Simulation summary

(010) monoclinic Mg3Te2Se surface (space group Cc, #9), against: InP / r²SCAN+rVV10 / depth of the valence band maximum below the vacuum level in semilocal DFT: 6.17 eV / E_vac − E_CBM (semilocal DFT): 3.23 eV
Bi2Fe4O9 (space group Pbam) / r²SCAN+U / atomic volume: 14 Å^3/atom; vs experiment: volume = 13.34 Å³/atom (diffraction)
cubic Cs2TlBiSe3 (space group P213, #198) / r²SCAN+rVV10 / computed band gap: 1.9 eV
(120) tetragonal Sc4MgCu4Zn surface (space group P4/m, #83) / DFT-r2SCAN / surface energy: 1.4 J/m^2
trigonal Al (space group P-3m1, #164) / DFT-r2SCAN / computed band gap: 0.0 eV; vs experiment: Al (phase not stated): band gap = 0 eV (a metal, no gap)
NaCl-type ThN / DFT-PBEsol / total magnetic moment per atom: 0.0 Bohr magnetons per atom
GeSi4Cl2 (space group P-3m1) / r²SCAN+D4 / K0: 36 GPa
Pd3Au6Sn (space group Cmmm), (151) surface / r²SCAN+rVV10 / workfunction: 5.1 eV